Simulation summary

At the r2SCAN+U level, FeMnOF4 (C2/c) shows a maximum local magnetic moment of 4.02 μB, a volume magnetization μ0M of 0.14 T and a min(E_non-FM) − EFM of -72 meV per magnetic atom.

According to r2SCAN+rVV10, CsFeTe2 (I-4m2) has a maximum local magnetic moment of 3.43 μB and a volume magnetization μ0M of 0.00 T.

According to r2SCAN, Mn2ZnBa3O6 (C2) has a maximum local magnetic moment of 3.62 μB, a volume magnetization μ0M of 0.00 T and a min(E_non-FM) − EFM of -85 meV per magnetic atom.

According to r2SCAN, FeLiAs (I-4m2) has a maximum local magnetic moment of 3.13 μB, a volume magnetization μ0M of 0.00 T and a min(E_non-FM) − EFM of -183 meV per magnetic atom.

At the r2SCAN+rVV10 level, CuCs2Cl4 (Pnma) (remark: the magnetic order is undecided) shows a maximum local magnetic moment of 0.58 μB, a volume magnetization μ0M of 0.00 T and a min(E_non-FM) − EFM of -1 meV per magnetic atom. Experiment gives CuCs2Cl4 (I4/mmm) a saturation moment per atom of 0.1457 μB (along c, 2 K, magnetometry).

At the r2SCAN level, YbTm2CO2 (P-3m1) (remark: 4f moments left out; the magnetic order is undecided) shows a maximum local magnetic moment of 0.11 μB, a volume magnetization μ0M of 0.01 T, a magnitude of the spin polarisation P at the Fermi energy of 80 % and a min(E_non-FM) − EFM of 0.0 meV per magnetic atom.

According to r2SCAN+U, CoRb2Cl6 (Fm-3m) (remark: the magnetic order is undecided) has a maximum local magnetic moment of 0.13 μB, a volume magnetization μ0M of 0.05 T, a magnitude of the spin polarisation P at the Fermi energy of 79 % and a min(E_non-FM) − EFM of 2 meV per magnetic atom.

At the r2SCAN+U+rVV10 level, WTiBr6 (P4_2/m) (remark: the magnetic order is undecided) shows a maximum local magnetic moment of 2.03 μB and a volume magnetization μ0M of 0.00 T.

At the r2SCAN+U level, MnBa4O5 (P-1) shows a maximum local magnetic moment of 3.83 μB, a volume magnetization μ0M of 0.00 T and a min(E_non-FM) − EFM of -96 meV per magnetic atom.

At the r2SCAN+U level, Al3MnO6 (P1) (remark: the magnetic order is undecided) shows a maximum local magnetic moment of 3.33 μB, a volume magnetization μ0M of 0.52 T and a min(E_non-FM) − EFM of 0.0 meV per magnetic atom.

According to r2SCAN+U, NbVF6 (P1) has a maximum local magnetic moment of 2.17 μB, a volume magnetization μ0M of 0.40 T and a min(E_non-FM) − EFM of 1.9 meV per magnetic atom.

At the PBE level, Mn3Rb2Se4 (Ibam) shows a maximum local magnetic moment of 3.94 μB, a volume magnetization μ0M of 0.00 T and a min(E_non-FM) − EFM of -403 meV per magnetic atom.